Benchmark for Sc5Sb3 (Pnma)

Formation energy: calculated: r2SCAN+rVV10 -0.992 eV/atom; DFT-r2SCAN -0.974 eV/atom | experiment: -763.2 kJ/mol, or -0.9888 eV/atom (formation enthalpy, powder, 298 K, high-temperature direct synthesis calorimetry); -763 kJ/mol, or -0.989 eV per atom (formation enthalpy, give or take 0.029, at 298 K, by direct synthesis calorimetry)